When the (110) surface plane of B3 beryllium telluride (7.9 Å thin film) is calculated with DFT (PBEsol), the average nearest-neighbour interatomic distance is 2.385 Å, the film thickness (nucleus to nucleus) is 6.312 Å and the separation of the closest pair of atoms is 2.367 Å.
When Cl_S (next to 3 Ti) in Na₂CuTiS₄ in P6̄m2, hexagonal (25% Cl-doped) is calculated with DFT (r2SCAN), the unit cell dimension a is 4.112 Å, the unit-cell parameter c is 11.58 Å, the mean distance between the dopant and its 3 nearest neighbours is 2.374 Å and the relative change in volume per atom is 2.059 %.
When the (111) surface plane of elemental silicon (Si) (9.4 Å film with H-terminated surfaces) is calculated with HSE06@PBE, the VBM depth below vacuum is 5.1 eV.
When the (110) surface plane of niobium(III) nitride (NbN) in I4₁md, tetragonal (17.5 Å thin film) is calculated with DFT-LDA, the VBM depth below vacuum is 2.9 eV.
When a neutral In-on-Ga antisite in InGaAl2N4 in I-4 (40-atom cell, from the pure elements) is calculated with DFT (r2SCAN), the E_form is 1.2 eV.
We ran MACE-MPA-0 (machine-learned potential) on CdMgO₂ in R3̄m, rhombohedral and found that its cell volume per atom is 12 Å^3/atom.
When Mo0.25W0.75S2 (alloy, P63/mmc) is measured, the band gap is 2.27 eV (1 layer, 300 K, scanning tunnelling spectroscopy). We ran PBE+D3(BJ) on an atomically thin sheet of W₃MoS₈ in Cm, monoclinic (1L) and found that its computed Eg^dir is 1.859 eV.
We ran DFT (r2SCAN) on O_C in Nb₂CSn MAX phase in P6₃/mmc, hexagonal (25% O-doped) and found that its unit cell dimension a is 3.308 Å, its unit-cell parameter c is 13.48 Å, its mean distance between the dopant and its 6 nearest neighbours is 2.160 Å and its relative change in volume per atom is 0.428 %.
When a neutral O interstitial in Na2AuSn in F-43m (32-atom cell) is calculated with DFT (PBEsol), the largest host-atom relaxation distance is 0.584 Å.
We ran PBE+D3(BJ) on an atomically thin sheet of SnSSe in C2/m, monoclinic (2 monolayers) and found that its electron affinity is 5.2 eV.
When Ge₇Si₅ in Cm, monoclinic is calculated with DFT (PBE), the computed largest energy gap near the Fermi level is 0.389 eV and the computed energy gap between occupied and unoccupied states is 0.389 eV.
When the (010) surface plane of GaAl₂Sb₃ in Cm, monoclinic (6.5 Å thin film) is calculated with DFT (PBEsol), the surface energy is 0.6 J/m².
When SnCdTe₂ in R3̄m, rhombohedral is calculated with PBE+D3(BJ), the computed Eg is 0.0 eV.
When Sᵢ× in ZrTiS₄ in P3̄m1, trigonal (+1% biaxial (0001) strain, 24-atom supercell, elemental reference states) is calculated with rev-vdW-DF2 (remark: doubtful: it includes the strain energy of another functional's geometry), the E_form is 1.2 eV.
Experimentally, AgGaS2 (I-42d) has a band gap of 2.65 eV. When tetragonal silver gallium disulfide is calculated with PBE+D3(BJ), the computed Eg^dir is 0.847 eV.
When WMo₆ in C2/m, monoclinic is calculated with EAM (force field), the GH is 129.2 GPa and the E_VRH is 335.4 GPa.
When the (010) surface plane of Nb₂As₃P in Cm, monoclinic (5.0 Å thin film) is calculated with DFT (PBEsol), the surface energy is 1.8 J/m².
When the (100) surface of RhCuAl4 in I422 (9.1 Å film) is calculated with DFT (PBE) (remark: doubtful), the density of electronic states g(E) within roughly 0.2 eV on either side of the Fermi level is 0.396 states/eV per atom.
We ran PBE+D3 on Vac_Li× in LiHg₃ in P6₃/mmc, hexagonal (+1.2% biaxial (0001) strain, 24-atom supercell, Hg-rich conditions) (remark: doubtful: it includes the strain energy of another functional's geometry) and found that its E_form is 0.4 eV.
When Ga₂Al₂P₃Cl₃ in C2, monoclinic is calculated with PET-OMat-S (machine-learned potential) (remark: without LO-TO splitting), the top zone-centre optical mode is 422 cm⁻¹.
When the (001) surface plane of BaPtSi in P2₁3, cubic (6.6 Å thin film) is calculated with DFT (PBE) (remark: doubtful: it includes the strain energy of another functional's geometry), the surface energy is 1.0 J/m².
We ran PBE+D3(BJ) on an atomically thin sheet of NbSnS₄ in P2/m, monoclinic (2 monolayers) and found that its density of electronic states g(E) within roughly 0.2 eV on either side of the Fermi level is 0.427 states/eV per atom.
We ran HSE06@PBE on the (10-11) surface of Rb2O in R-3m (14.6 Å film) (remark: doubtful: the step to a band edge, which was taken from another method's bands, may not hold here) and found that its VBM depth below vacuum is 2.9 eV.
We ran hybrid DFT (HSE06) on ZnHgSTe in P3m1, trigonal and found that its computed largest energy gap near the Fermi level is 0.677 eV and its computed energy gap between occupied and unoccupied states is 0.677 eV.